Rh3Pb2S2 (R-3m): calculated and measured properties

Lattice constant c. Calculations give 13.95 Å with r2SCAN and 13.79 Å with PBEsol. Experiment gives 13.8 Å (rhombohedral), 13.794 Å (rhombohedral) and 13.784 Å (293 K, X-ray diffraction).

Lattice constant a. Calculations give 5.751 Å with r2SCAN and 5.713 Å with PBEsol. Experiment gives 5.704 Å (rhombohedral).

Density. Calculations give 9.55 g/cm³ with PBE, 9.82 g/cm³ with r2SCAN, 9.96 g/cm³ with r²SCAN+rVV10 and 10.06 g/cm³ with PBEsol. Measurements give 9.74 g/cm³ (rhodplumsite) and 10.08 g/cm³ (rhombohedral, calculated from X-ray cell).